Simulation summary

## beta-platinum diiodide
PBEsol results
cell length a: 6.738 Å
unit-cell parameter b: 8.536 Å
c: 6.871 Å
density: 7.808 g/cm3
mean NN distance: 2.595 Å
β (conventional cell): 104.9 deg
observed: density 7.65 g/cm³

## tetragonal BaAl$_{4}$ [I4/mmm, tetragonal]
PBEsol results
cell length a: 4.519 Å
c: 11.22 Å
density: 3.554 g/cm3
mean NN distance: 2.834 Å
shortest interatomic distance: 2.656 Å
observed: a = 4.566, c = 11.278 Å (body-centred tetragonal BaAl4 type), density 3.54 g/cm³ (X-ray density)